Calculated properties

According to r²SCAN+D4, rutile CrO2 has a cell volume per atom of 9.3 Å³ per atom. Experimentally, CrO2 (P42/mnm) has a volume of 9.50 Å³/atom (diffraction).

At the vdW-DF3-opt2 level, cubic Mg2Ge shows a cell volume per atom of 21.6 Å³ per atom.

At the B3LYP level, M'-type YTaO4 shows a cell volume per atom of 12.7 Å³ per atom. In the lab, it shows a volume of 12.22 Å³/atom (diffraction).

At the HSEsol level, B2 TiOs (Pm-3m, no. 221) shows a cell volume per atom of 14.2 Å³ per atom. Experimentally, TiOs (Pm-3m) has a volume of 14.61 Å³/atom (diffraction).